| compound | space group | case | method | result | experiment |
|---|---|---|---|---|---|
| ZnSe | P63mc | on the lattice of ZnS | PBE0@PBE | calculated band-gap energy 3.92 eV | unstrained ZnSe (wurtzite, P63mc): band gap = 2.8 eV (300 K, direct) |
| orthorhombic perovskite TiBaO3 | - | -0.8% uniaxial deformation along [100] | PBE | volume per atom 13.6 A^3/atom | unstrained TiBaO3 (Amm2): volume = 12.87 Å³/atom (diffraction) |